Q: What does HSE12 give for Rh$_5$PtAl$_6$ (Cmmm)?
A: The atomic volume is 13 Å3/atom.

Q: What does r2SCAN+D3(BJ) give for Zr$_3$S$_2$Se$_2$Te$_2$ (P3m1) (P3m1 order with 26% unlike pairs)?
A: The atomic volume is 27 Å3/atom.

Task: estimate the DFT-PBEsol result for SrRu$_2$O$_6$ (P$\bar{3}$1m) (+1.5% biaxial strain in the (11-20) plane).
Answer: atomic volume 14 Å3/atom

Task: estimate the MACE-MPA-0+D3(BJ) (machine-learned potential) result for Cu2ZnI4 (Fmm2).
Answer: atomic volume 30 Å3/atom

Task: estimate the hybrid DFT (HSE06) result for V$_4$Mo (R$\bar{3}$m).
Answer: atomic volume 13 Å3/atom

Q: What does r2SCAN+rVV10 give for TiMn$_2$Se$_6$ (P$\bar{3}$m1) (at 1 GPa)?
A: The atomic volume is 21 Å3/atom.

Task: estimate the hybrid DFT (HSE06) result for YLu2Sc3Pd6 (Immm) (+1% uniaxial strain along [001]).
Answer: atomic volume 19 Å3/atom

Task: estimate the DFT (r2SCAN) result for A-type yttria (P$\bar{3}$m1).
Answer: atomic volume 14 Å3/atom
Measurements on Y2O3 (Ia-3) find a volume of 14.91 Å³/atom (diffraction).

Task: estimate the DFT (r2SCAN) result for YCu$_2$Sn$_2$ (P4/nmm).
Answer: atomic volume 20 Å3/atom

Q: What does PET-OMAD-S (machine-learned potential) give for Hf2Zr7C6 (P1)?
A: The atomic volume is 15 Å3/atom.

Task: estimate the DFT (LDA) result for Pb4SnS2Se3 (R-3m).
Answer: atomic volume 27 Å3/atom

Q: What does PET-OMat-S+D3(BJ) (machine-learned potential) give for In$_2$Ga$_3$As$_5$ (Imm2)?
A: The atomic volume is 25 Å3/atom.

Task: estimate the DFT-PBEsol result for Sn$_5$C$_4$O (Immm).
Answer: atomic volume 14 Å3/atom

Task: estimate the vdW-DF-C09 result for LaSeCl (Pmmn).
Answer: atomic volume 29 Å3/atom

Task: estimate the rev-vdW-DF2 result for Mo4Se5Te3 (P3m1).
Answer: atomic volume 22 Å3/atom

Q: What does DFT (r2SCAN) give for W$_2$MoCrN$_4$ (P$\bar{6}$) (remark: doubtful)?
A: The atomic volume is 10 Å3/atom.